Calculated properties

GGA-PBEsol gives ordered Mg₀.₅Zn₀.₅O [R3̄m, rhombohedral] ((0001)-plane biaxial strain: +0.8%) a unit-cell parameter a of 3.031 Å, a length of lattice vector c of 14.55 Å, a density ρ of 5.237 g/cm³, a mean nearest-neighbour distance of 2.120 Å, a minimum first-shell distance around Zn of 2.148 Å and a maximum first-shell Zn–neighbour separation r_max of 2.148 Å.
SCAN gives Zr4TiN5 [R-3m] (remark: doubtful: it includes the strain energy of another functional's geometry) a formation energy per atom of -1.97 eV atom⁻¹.
PET-MAD-S 1.6 (machine-learned potential) gives LaSrBi [Imm2] (remark: without LO-TO splitting) a top zone-centre optical mode of 127 1/cm.
rev-vdW-DF2 gives Sn2SSe [Amm2] (-2% biaxial strain in the (001) plane) a strain-induced change in total energy of 8.591 meV/atom and a ⟨σ_∥⟩ (tension positive) of -2.726 GPa.
When CeP (Fm-3m) is measured, the ordered moment is 0.81 μB (for Ce). LDA predicts that CeP [Fm-3m] has a maximum spin magnetic moment on a single atom of 1.024 μB.
PBE+D3(BJ) predicts that ordered W₀.₅Mo₀.₅SSe [P6̄m2, hexagonal] ((0001)-plane biaxial strain: -3%) has a unit-cell parameter a of 3.115 Å, a length of lattice vector c of 12.59 Å, a density ρ of 7.877 g/cm³, a mean nearest-neighbour distance of 2.450 Å, a minimum first-shell distance around Se of 2.501 Å and a maximum first-shell Se–neighbour separation r_max of 2.501 Å.
As measured, unstrained Ge (diamond, Fd-3m) has a highest zone-centre phonon of 300.6 cm⁻¹ (Raman). GGA-PBEsol gives 4H-germanium [P6₃/mmc, hexagonal] (under biaxial strain of +2.25% in the (101̄0) plane, other dimensions fixed) (remark: without LO-TO splitting) a top zone-centre optical mode of 275 1/cm.
When unstrained MgSiN2 (Pna21) is measured, the band gap is 5.6 eV (X-ray emission and absorption). HSE predicts that chalcopyrite magnesium silicon nitride (-1.6% strain applied along the [001] axis) has a computed VBM–CBM gap of 4.77 eV.